Calculated properties

Compound, Symmetry, Theory, Remark, Volume [Å³/atom], experiment
CoFeTaTi, F-43m, GGA-PBEsol, -, 13.3, -
Hg3PbSe4, I-42m, r²SCAN, -, 32.0, -
InPt4Ni3, Pmmm, MACE-MPA-0 (machine-learned potential), -, 14.5, -
Ga6As4PSb, P1, r²SCAN, -, 23.5, -
SnAs, I4mm, GGA-PBEsol, -, 24.1, -
Re2VO8, P-3m1, r2SCAN+rVV10, -, 14.9, -
Zn4Ir4YLa3Ca4, C2, r²SCAN, -, 24.1, -
Ni3CuPtNb, R3m, SevenNet-0 (machine-learned potential), -, 12.7, -
UNi2P2, I4/mmm, GGA-PBEsol, -, 13.6, -
Pb2SnS2Te, P-3m1, PET-OMat-S (machine-learned potential), -, 28.9, -
PdSrP, P6_3/mmc, PET-MAD-S 1.6 (machine-learned potential), -, 21.9, -
Ag5Cu, P4/mmm, GGA-PBEsol, -, 15.8, -
Au2Ni4Si7, C2/m, GGA-PBEsol, -, 13.7, -
GaCu2Ti, Fm-3m, r2SCAN+D3(BJ)-ATM, -, 13.1, -
TeP2O6F2, P-3, r2SCAN+D3(BJ), -, 14.0, -
Hg2Cd3ZnS6, P1, r²SCAN, -, 24.5, -
SnCa12Si3O4, Im-3m, MACE-MPA-0 (machine-learned potential), -, 22.1, -
Ti2Mn3Te4, Cm, GGA-PBEsol, doubtful, 19.8, -
Bi3Ag4SbO4S4, I4mm, r2SCAN+D3(BJ), -, 17.3, -
Co2Cu2In3Sb3, P3m1, MACE-MPA-0 (machine-learned potential), -, 19.9, -
TaNbC, Pmc21, PET-OMat-S (machine-learned potential), -, 14.1, -
CaTa2O6, C2/m, MACE-MPA-0+D3(BJ) (machine-learned potential), -, 13.9, CaTa2O6 (Pnma): volume 12.41 Å³/atom (diffraction)
NiCo, C2/m, GGA-PBEsol, -, 10.4, -
VScB4, P6/mmm, PET-OMAD-S (machine-learned potential), -, 8.6, -